Simulation summary

ordered Ga₀.₄Al₀.₆P₀.₆As₀.₄ (R3m), +1.5% biaxial strain in (0001), no Poisson relaxation | PBEsol+D3 | hole conductivity effective mass (directional harmonic mean): 0.218 m_0
MgO₆Sc₂Zr (P4/mmm) | SevenNet-0+D3(BJ) (machine-learned potential) | min. optical phonon freq. at Γ (imag. as negative): -277.5 1/cm
ordered Ba₀.₅Sr₀.₅CaSn (Pmn2₁) | PET-OMAD-S (machine-learned potential) | min. optical phonon freq. at Γ (imag. as negative): 53.22 1/cm
Ga₂O₂Se (I4/mmm) | DFT-LDA | density of states within about 0.2 eV of the Fermi energy: 0.182 states/eV per atom
GeSSr₃ (P3m1), under biaxial strain of +3% in the (0001) plane | DFT (PBEsol) | mean atomic volume: 36.6 Å³ per atom
MgZnO2 (R-3m), -1% biaxial strain in the (0001) plane | GLLB-SC | hole conductivity effective mass (directional harmonic mean): 1.188 m_0
AlLaO₆Y₂ (Pmn2₁), same cell size and shape as LaLu₂AlO₆ | r2SCAN meta-GGA | average nearest-neighbor distance: 1.982 angstrom | mean distance between the yttrium site and the 6 closest atoms: 2.258 angstrom
ordered Sn₀.₂₅Ge₀.₂₅Si₀.₅O₂ (P1), [001] axis strained uniaxially by -0.75% | DFT (PBE) (remark: doubtful) | hole conductivity effective mass (directional harmonic mean): 5.760 m_0
Hf₃InN₄ (Pm-3m) | DFT-LDA | density of states within about 0.2 eV of the Fermi energy: 0.281 states/eV per atom
TlBr (thallium monobromide), sheet, +0.8% in-plane biaxial strain | DFT (PBE) | electron affinity χ: 2.46 eV
CNV₂ (P-3m1), in the ferromagnetic phase | DFT (PBEsol) | magnetic moment: 0.11 Bohr magnetons per atom
MoSi2-type HfPd₂, under biaxial strain of +2.4% in the (001) plane | DFT (PBE) | density of states within about 0.2 eV of the Fermi energy: 0.600 states/eV per atom | Fermi-surface average of v_F: 4.226 10⁵ m/s | strain-induced change in total energy: 13.75 meV/atom | half-trace of the in-plane stress tensor (compression negative): 5.520 GPa
ordered MgSe₀.₂₅Te₀.₇₅ (P3m1), under biaxial strain of +1.5% in the (0001) plane | HSE06@PBE | computed energy gap: 2.72 eV
Te (C2/m) | DFT-LDA | mean atomic volume: 31.4 Å³ per atom; vs experiment: Te (P3221): volume 33.77 Å³/atom (diffraction)
CoCs₂F₆Na (R-3m) | r²SCAN+rVV10 | largest local spin magnetic moment μ_spin: 3.116 μ_B
ordered CsNbI₁.₅Br₁.₅ (Amm2), under biaxial strain of -1% in the (001) plane | DFT-LDA (remark: without LO-TO splitting) | highest optical phonon frequency at Γ: 295 1/cm
ordered W₀.₅Mo₀.₅O₃ (P4/n), under biaxial strain of +1% in the (001) plane | TPSS (remark: doubtful: the gap is so narrow that the bands may be inverted) | hole conductivity effective mass (directional harmonic mean): 1.575 m_0
Al₃AsPSb (Imm2) | DFT (PBE) (remark: without LO-TO splitting) | highest optical phonon frequency at Γ: 393 1/cm
ordered TlCl₀.₅I₀.₅ (Amm2), [100] axis strained uniaxially by -4.5% | DFT-LDA (remark: doubtful) | hole conductivity effective mass (directional harmonic mean): 0.297 m_0
FeMnPt₂ (I-4m2), [001] axis strained uniaxially by -1.5% | DFT (PBEsol) | magnetic moment: 0.12 Bohr magnetons per atom
ordered MgSn₀.₅Ge₀.₅O₂ (Cm) | PBE0@PBE | computed E_g^dir: 3.948 eV
ordered Ga₀.₈Al₀.₂As (I-4), -2.4% biaxial strain in (001), no Poisson relaxation | DFT (PBEsol) (remark: doubtful) | strain-induced change in total energy: 14.26 meV/atom
ordered W₀.₅Mo₀.₅Se₂ (C2/m) | optB88-vdW (remark: doubtful) | electron effective mass m*: 0.52 m_0
ordered CdW₀.₅Mo₀.₅O₄ (P2), [001] axis strained uniaxially by +1.2% | DFT (PBE) (remark: doubtful) | hole conductivity effective mass (directional harmonic mean): 1.897 m_0